Computed values

Within HSE06, Zn₅S₂SeTe₂ (#8) ((001) in-plane biaxial strain of +2%) is found to have a volume of 24.4 Å³/atom.
Co₂SbAsS₂ (#4) was studied in PBEsol (remark: without LO-TO splitting), where its highest zone-center phonon equals 387 cm-1.
ZrTaAg (#129) was studied in SG4, where its volume equals 18.7 Å³/atom.
Y₂AuCu₃ (#99) was studied in PET-OMat-S (machine-learned potential), where its shear modulus (Hill average) equals 25.52 GPa, its Young's modulus (Hill average) equals 69.73 GPa, its elastic constant C11 equals 111.8 GPa, its elastic constant C12 equals 66.60 GPa, its elastic constant C13 equals 73.49 GPa and its elastic constant C33 equals 137.1 GPa.
Ba₂SrTl₃S₃Cl₃ (#8) was studied in optPBE-vdW, where its formation energy equals -1.79 eV/atom.
AgTl₃As₂Se₂ (#115) was studied in PET-OMAD-S (machine-learned potential), where its bulk modulus equals 46 GPa.
Within r2SCAN, CoNiSn₄ (#123) is found to have a density of states within about 0.2 eV of the Fermi level of 0.328 states/eV per atom, a Drude plasma energy (mean over directions) of 5.020 eV, a Drude plasma energy (in the basal plane) of 5.116 eV, a Drude plasma energy (along c) of 4.821 eV, a resistivity times mean free path, ρλ (mean over directions) of 17.36 10⁻¹⁶ Ω m² and a resistivity times mean free path, ρλ (in the basal plane) of 16.83 10⁻¹⁶ Ω m².
ZrMnCoGe (F-43m) (-3% biaxial strain in the (001) plane) was studied in HSE06, where its density equals 8.941 g/cm³, its mean distance to the nearest neighbour equals 2.560 Å, its shortest distance from Zr to its first shell of neighbours equals 2.560 Å, its longest distance from Zr to its first shell of neighbours equals 2.560 Å and its strain normal to the (001) plane equals 2.222 %.
Sc₆Al₂BO (#225) was studied in r2SCAN, where its density of states within about 0.2 eV of the Fermi level equals 0.333 states/eV per atom.
Within r2SCAN, BaAg₂SnS₃Se (#1) is found to have an electron effective mass of 0.30 m_e.
Within r2SCAN, half-Heusler TiPtGe (#216) is found to have a bulk modulus of 168 GPa.
Cu2ZnSiS4 (Pmn21) (+1.5% biaxial strain in the (001) plane, other dimensions held) was studied in PBEsol (remark: without LO-TO splitting), where its highest zone-center phonon equals 492 cm-1.
AcScTeO₆ (#149) (+2% strain applied along the [0001] axis) was studied in PBEsol, where its energy relative to the unstrained cell equals 1.781 meV/atom and its uniaxial stress, positive in tension equals 2.179 GPa.
Ir2PdGa (P4/mmm) was studied in LDA, where its density of states within about 0.2 eV of the Fermi level equals 0.749 states/eV per atom and its mean Fermi velocity equals 3.656 10⁵ m/s.
Within r2SCAN, full-Heusler TaFe₂Al (at a pressure of 8 GPa) is found to have a volume of 12.2 Å³/atom.
Within EAM (force field), WMo₈ (#139) ((100) in-plane biaxial strain of +2.4%) is found to have a volume of 16.2 Å³/atom.
Within PBEsol, Al₂PSb (#160) (uniaxial [0001] strain of +2.25%, laterally clamped) is found to have an energy relative to the unstrained cell of 5.014 meV/atom and a uniaxial stress, positive in tension of 2.870 GPa.
Within HSE06+BSE, Ca₂LaNbO₆ (#146) (at a pressure of 4 GPa) (remark: doubtful) is found to have a binding energy of the lowest direct exciton of 1.099 eV, an energy of the lowest bright exciton of 4.490 eV and a refractive index at 589 nm with excitons of 2.153.
Within r2SCAN, Al₄N₃Sb (#25) (constrained to the Al₄N₃As lattice) is found to have a mean distance to the nearest neighbour of 1.972 Å and a mean distance from the Sb site to its 4 nearest neighbours of 2.569 Å.
Within HSE06, Sc₆InBi₂S₃ (#12) (constrained to the Sc₆InGa₂S₃ lattice) is found to have a density of states within about 0.4 eV of the Fermi level of 0.439 states/eV per atom.
Within PET-OMat-S (machine-learned potential), AuSiP2 (P-4m2) (remark: without LO-TO splitting) is found to have a highest zone-center phonon of 468 cm-1.
orthorhombic InS was studied in PBEsol, where its lattice constant a equals 4.353 Å, its lattice constant b equals 10.69 Å, its lattice constant c equals 3.946 Å, its density equals 5.312 g/cm³ and its mean distance to the nearest neighbour equals 2.514 Å. In experiments on it, a = 4.451, b = 10.65, c = 3.946 Å (orthorhombic, single crystal, 275 K, single-crystal X-ray diffraction, on the paper's own axes) and the density is 5.18 g/cm³.
Ge₅Si₃ (#6) ((001) in-plane biaxial strain of +1.2%) was studied in HSE06, where its calculated smallest direct gap equals 0.766 eV.
Within r2SCAN, Na₂LiMoF₆ (#225) (remark: without LO-TO splitting) is found to have a highest zone-center phonon of 594 cm-1.